monoclinic PtTaBr6 [No. 12] by rev-vdW-DF2 → formation enthalpy -0.78 eV atom⁻¹
tetragonal CS2 [No. 136], (001) in-plane biaxial strain of +2.25%, no out-of-plane cell relaxation by PET-OMAD-S+D3(BJ) (machine-learned potential) (remark: doubtful: it relaxed to a cell whose proportions differ from the given one's by over 8%) → lowest ω_opt(Γ) (< 0 if imaginary) 38.42 cm⁻¹
monoclinic Ag7Cu [No. 12] by vdW-DF3-opt2 → density of states N(E) averaged over approximately EF ± 0.2 eV 0.255 states/eV per atom
cubic ZnO [No. 221] by DFT-PBEsol → density of states N(E) averaged over approximately EF ± 0.2 eV 0.254 states/eV per atom, mean carrier speed at the Fermi energy 1.477 10⁵ m/s
triclinic WO3 [P-1] by DFT-r2SCAN (remark: doubtful: it includes the strain energy of another functional's geometry) → formation enthalpy -2.31 eV atom⁻¹ [lab value: formation enthalpy -843 kJ/mol (triclinic)]
tetragonal Sr2TeSe2 [No. 139], under 4 GPa by rMS-RPBEl → average volume per atom 29.1 Å³ per atom
C6H12N2S4 [P-1] by HSE06+D3 → calculated band-gap energy 1.45 eV
Co3GaGe2 [P6/mmm] by MACE-MPA-0 (machine-learned potential) → incompressibility 157 GPa
tetragonal Fe3Co4Sn [No. 123] by PBEsol+DMFT → maximum long-time d-shell magnetic moment in the paramagnetic phase 2.472 Bohr magnetons, instantaneous d-shell moment (maximum over sites) 2.701 Bohr magnetons
tetragonal Hf3Mn2Pd [No. 123], ε_biax = -2% in the (110) plane by SCAN+rVV10 → density of states N(E) averaged over approximately EF ± 0.2 eV 0.278 states/eV per atom
hexagonal BaHfSe3 [No. 194], same cell size and shape as BaTiSe3 by DFT (LDA) → calculated band-gap energy 0.00 eV
rhombohedral RuCo2Ni2Si10 [No. 160], ε_biax = -1.2% in the (0001) plane by DFT-PBEsol → calculated band-gap energy 0.00 eV
monoclinic PtPd3P [No. 12] by optB86b-vdW → formation enthalpy -0.36 eV atom⁻¹
ZnS [P63mc], +2.25% uniaxial strain along [1-100], other dimensions held by Stillinger-Weber (force field) → E(ε) − E(0) 3.110 meV per atom, uniaxial normal stress (compression negative) 2.221 GPa
monoclinic Ca4BiTe2Br [No. 3] by DFT-HSE06 → average volume per atom 32.5 Å³ per atom
monoclinic HfTiS3Se [No. 6], ε_biax = +1.5% in the (100) plane by HSE06+D3 → average volume per atom 22.3 Å³ per atom
tetragonal PtB [No. 141] by DFT-PBEsol → density of states N(E) averaged over approximately EF ± 0.2 eV 0.512 states/eV per atom
trigonal BeCd2Se2Te [No. 156], same cell size and shape as BeZn2Se2Te by DFT (LDA) → hole conductivity effective mass (directional harmonic mean) 0.246 mₑ
MgInSnSb [P4mm] by SevenNet-l3i5 (machine-learned potential) → lowest ω_opt(Γ) (< 0 if imaginary) 18.84 cm⁻¹
LiMoPO [Pmma], -1.2% biaxial strain in the (100) plane by revTPSS → density of states N(E) averaged over approximately EF ± 0.2 eV 0.614 states/eV per atom
tetragonal BaLuCuNiO5 [No. 99] by DFT-PBEsol → calculated band-gap energy 0.00 eV
cubic Ca8Co [No. 225] by PET-OMat-S (machine-learned potential) → G_VRH 7.07 GPa, VRH Young's modulus 18.93 GPa, C11 23.29 GPa, C12 17.82 GPa, C44 13.07 GPa, VRH Poisson's ratio 0.339
Sc2InS [R-3m] by AM05 → formation enthalpy -1.19 eV atom⁻¹
CoF2 [Pa-3], spins up-up-down-down by DFT-r2SCAN → highest spin moment of any atom 2.677 Bohr magnetons [lab value: CoF2 (rutile, P42/mnm): ordered moment 2.57 μB (powder, for Co, neutron diffraction)]
monoclinic Hf2PtSe4Te2 [No. 8] by r²SCAN+rVV10 (remark: doubtful: it includes the strain energy of another functional's geometry) → formation enthalpy -1.00 eV atom⁻¹
tetragonal BaVMnP2 [No. 119] by DFT-PBEsol (remark: doubtful) → density of states N(E) averaged over approximately EF ± 0.2 eV 0.606 states/eV per atom, spin polarisation near the Fermi level -31.96 %, highest spin moment of any atom 2.061 Bohr magnetons
cubic NiSi2 [No. 225] by GFN1-xTB (tight binding) (remark: without LO-TO splitting) → maximum zone-center phonon frequency (no LO-TO splitting) 188 cm⁻¹
orthorhombic PdAu5Cu4 [No. 65] by EAM (force field) → G_VRH 35.03 GPa, VRH Young's modulus 97.04 GPa, VRH Poisson's ratio 0.385, longitudinal wave velocity of the polycrystalline aggregate 3.516 km/s, transverse acoustic velocity vT in polycrystalline form 1.521 km/s, elastic Debye temperature θD 208.6 K
rhombohedral Sc8ZrN6 [No. 148], under 1.5 GPa by DFT-HSE06 → density of states N(E) averaged over approximately EF ± 0.4 eV 0.263 states/eV per atom
orthorhombic Sc4PAsBi2 [No. 65], P2/m ordering, 62% unlike pairs by DFT-HSE06 → calculated band-gap energy 0.00 eV
AsAl3N3Sb [Cm] by r²SCAN+SOC → calculated band-gap energy 0.00 eV
cubic Ni7Al [No. 225] by DFT-PBEsol → incompressibility 217 GPa